Calculated properties

formula	space group	system	functional	result	observed
Y<sub>2</sub>Pt<sub>3</sub>Si	Pc, monoclinic	-	r²SCAN	formation energy -1.3 eV/atom	-
LaTi<sub>2</sub>N<sub>3</sub>	I4/mmm, tetragonal	-	r²SCAN	atomic volume 13 Å³/atom	-
Ni2O(OH)2	R-3m	-	HSE06+D3	calculated minimum vertical gap between the valence and conduction bands 4.89 eV; density 5.07 g/cm3; energy relative to the most stable decomposition products 27 meV atom⁻¹	-
MgMn2Rh2P4	P21/c	-	r²SCAN	net magnetic moment μ 0.0 μB/atom	-
α-bismuth(III) oxide	-	-	r²SCAN, quasi-harmonic to first order	mean linear thermal expansion coefficient at 300 K from r2SCAN 9.3 ppm/K; mean linear CTE (300–1000 K, r2SCAN) 9.3 ppm/K; Grüneisen γ (300 K, r²SCAN) 0.64; r2SCAN thermal pressure coefficient at 300 K 1.36 MPa/K	linear thermal expansion coefficient 11 10⁻⁶/K (powder, 295 to 1003 K, high-temperature X-ray diffraction)
Fe<sub>3</sub>Ni<sub>17</sub>Ge<sub>4</sub>	P-62m, hexagonal	-	r²SCAN	bulk modulus K 203 GPa	-
Ca<sub>2</sub>La<sub>3</sub>Ge<sub>5</sub>	C2/m, monoclinic	-	r²SCAN	density 5.49 g/cm3; energy relative to the most stable decomposition products 27 meV atom⁻¹; cohesive energy E<sub>c</sub> 4.40 eV/atom; DOS at E<sub>F</sub> 0.50 per eV per atom	-
ScHfCr<sub>3</sub>As<sub>5</sub>	R3m, rhombohedral	-	r²SCAN	formation energy -0.8 eV/atom	-
V<sub>33</sub>Cr<sub>3</sub>B<sub>16</sub>As<sub>6</sub>	C2, monoclinic	-	r²SCAN	net magnetic moment μ 0.0 μB/atom	-
Ti<sub>5</sub>NbC<sub>5</sub>	C2/m, monoclinic	-	r²SCAN	shear elastic modulus 167 GPa; elastic modulus 406 GPa	-
TaFeAl<sub>2</sub>	Cm, monoclinic	-	r²SCAN	largest atomic magnetic moment 2.38 μB; J<sub>s</sub> 0.00 T; abs((N_↑ − N_↓)/(N_↑ + N_↓)) at E<sub>F</sub> 0.00 %; FM stabilisation energy against the most favourable competing order -24 meV per magnetic atom	-
SrFe<sub>4</sub>O<sub>7</sub>	P6<sub>3</sub>/m, hexagonal	-	r²SCAN+U	atomic volume 13 Å³/atom	-
Zn<sub>2</sub>SnGeP<sub>4</sub>	I-4, tetragonal	(102) slab	r²SCAN	surface energy σ 0.9 J/m2	-
Y<sub>2</sub>TaPdS<sub>6</sub>	P2<sub>1</sub>/c, monoclinic	-	r²SCAN+rVV10	net magnetic moment μ 0.0 μB/atom	-
(110)-oriented double perovskite Cs2NaBiBr6 surface	-	-	r²SCAN	ionization energy 6.5 eV	-
Pd<sub>3</sub>As<sub>2</sub>S<sub>6</sub>	P-3m1, trigonal	-	HSE06 with spin-orbit coupling	calculated energy gap 0.9 eV	-